DFT results

| Compound | Space group | System | Method | Result | lab value |
|---|---|---|---|---|---|
| GaNiPtFe | F-43m | - | PBEsol | net moment 0.84 μB per atom | - |
| ZrSiO4 | I4_1/amd | -1.5% (001) biaxial strain | rigid-ion Morse (force field) | volume 10.7 Å³ per atom | unstrained ZrSiO4 (I41/amd): volume = 10.93 Å³/atom (diffraction) |
| hexagonal close-packed Ni | - | - | PBE | net moment 0.65 μB per atom | Ni (fcc, Fm-3m): saturation moment per atom = 0.61 μB (0 K) |
| YLiSeTe | P3m1 | - | PBE | hole mass (harmonic mean over directions) 0.365 m_e | - |